Calculated properties

Cs2 Na1 P1 (space group No. 194) | vdW-DF3-opt2 | lowest zone-center optical phonon frequency (negative if imaginary) 33.46 cm⁻¹
B1 Br1 Cl1 I1 (space group No. 11) | evGW0@r2SCAN | computed E_g 6.72 eV
Nb3 Os1 (space group No. 123) | DFT-r2SCAN | D(E) averaged from about 0.2 eV below to about 0.2 eV above E_F 0.457 states/eV per atom | Fermi velocity averaged over the Fermi surface 6.321 10⁵ m/s
C10H24P2O4 (space group C2/m) | HSE06+D3(BJ) | average electron effective mass 1.78 m0
ZrTiSi (space group P-62m) | DFT-PBEsol | elastic stiffness constant C33 201.1 GPa | elastic stiffness constant C44 108.8 GPa | ν_VRH 0.249 | polycrystalline P-wave velocity 7.001 km/s | v_t (polycrystal) 4.047 km/s | Θ_D (elastic) 518.5 K
Pt4 Sc5 Sn1 (space group No. 123), +2.4% uniaxial strain along [100] | DFT-r2SCAN | D(E) averaged from about 0.2 eV below to about 0.2 eV above E_F 0.581 states/eV per atom
Al1 As3 Ga5 N3 (space group No. 156) | DFT-r2SCAN | D(E) averaged from about 0.4 eV below to about 0.4 eV above E_F 0.094 states/eV per atom
Cr1 Mo1 N4 V2 (space group No. 164), +1% biaxial strain in the (0001) plane | DFT-r2SCAN | out-of-plane strain normal to (0001) -0.412 %
h-ZrRuP (space group P-62m), -0.5% biaxial strain in the (11-20) plane | LAK | computed E_g 0.00 eV [experiment: unstrained ZrRuP (hexagonal ZrRuSi type (ordered Fe2P), P-62m): band gap = 0 eV (a metal, no gap)]
Ru3 Ta8 Zn1 (space group No. 123) | MACE-MPA-0 (machine-learned potential) | K_0 229 GPa
Mn1 Nb2 Zr1 (space group No. 123), +3% uniaxial strain along [110] | vdW-DF2 | D(E) averaged from about 0.2 eV below to about 0.2 eV above E_F 1.032 states/eV per atom | Fermi velocity averaged over the Fermi surface 3.439 10⁵ m/s | total energy per atom referenced to zero strain 2.351 meV per atom | σ (uniaxial, tension positive) 1.666 GPa
Cl6 Mo1 Zn1 (space group No. 148) | DFT-HSE06 | highest spin magnetic moment among all atomic sites 1.705 Bohr magnetons
Al1 Na1 Se2 (space group No. 122), +1.6% uniaxial strain along [110] | r2SCAN+D3(BJ) | computed smallest valence-to-conduction band gap at the same k-point 3.345 eV
N2 Sc1 Zr1 (space group No. 123) | DFT-HSE06 | computed E_g 0.00 eV
Al1 C2 Cr2 Ti1 (space group No. 194) | rVV10 | total magnetic moment per atom 0.24 Bohr magnetons per atom
Ba2Sc2O5 (space group P4/mmm) | MACE-MPA-0 (machine-learned potential) | elastic stiffness constant C44 50.97 GPa | ν_VRH 0.319
Au1 Ga1 Sc1 (space group No. 44) | DFT-r2SCAN | computed E_g 0.00 eV
L10 CoPt (space group P4/mmm), +3% biaxial strain in the (001) plane | PBEsol+SOC | D(E) averaged from about 0.2 eV below to about 0.2 eV above E_F 1.290 states/eV per atom | highest spin magnetic moment among all atomic sites 1.845 Bohr magnetons | max. abs. orbital moment on a single atom 0.092 Bohr magnetons [experiment: CoPt (P4/mmm): ordered moment = 1.7 μB (for Co, on a powder)]
S3 Sn1 Sr1 (space group No. 221) | MACE-MPA-0 (machine-learned potential) | polycrystalline P-wave velocity 4.833 km/s | v_t (polycrystal) 2.498 km/s | Θ_D (elastic) 284.2 K
Ag1 B1 C4 N4 (space group No. 215), -0.8% uniaxial strain along [001] | MACE-MPA-0 (machine-learned potential) | total energy per atom referenced to zero strain 0.037 meV per atom | σ (uniaxial, tension positive) -0.079 GPa
Li3 P1 Se4 (space group No. 31), -2.4% biaxial strain in the (010) plane, other dimensions held | r2SCAN+D3(BJ) (remark: doubtful) | hole effective mass (harmonic mean over directions) 1.239 m0
ordered ZnS0.5Se0.5 (space group No. 8) | DFT-r2SCAN | average electron effective mass 0.16 m0
TiAg2Al (space group P4/mmm) | DFT-HSE06 | v_t (polycrystal) 2.425 km/s | Θ_D (elastic) 315.7 K
ordered InP0.6Sb0.4 (space group No. 44) | DFT-r2SCAN | distance from In to its farthest first-shell neighbor 2.822 angstrom
In1 Li8 (space group No. 139) | PET-OMat-S (machine-learned potential) (remark: doubtful: it relaxed to a cell whose proportions differ from the given one's by over 8%) | formation enthalpy -0.12 eV atom⁻¹
Ag3Cd2BiO6 (space group C2/m) | DFT-PBEsol | computed E_g 0.00 eV
titanite-type CaGe2O5 (space group No. 15), at 16 GPa | GLLB-SC | average electron effective mass 0.41 m0
Bi1 Br1 Se1 (space group No. 186) | rev-vdW-DF2 | formation enthalpy -0.67 eV atom⁻¹
Mn2 Ru3 Zn1 (space group No. 164) | PET-OMat-S (machine-learned potential) | K_0 195 GPa
Fe1 Mn1 Zn4 (space group No. 71) | DFT-PBEsol | total magnetic moment per atom 0.86 Bohr magnetons per atom
Mn3 Sn1 (space group No. 194) | MACE-MPA-0 (machine-learned potential) | formation enthalpy 0.09 eV atom⁻¹
Au1 Bi1 In2 (space group No. 160), on the lattice of AgIn2Bi | mTASK | D(E) averaged from about 0.2 eV below to about 0.2 eV above E_F 0.340 states/eV per atom | Fermi velocity averaged over the Fermi surface 10.66 10⁵ m/s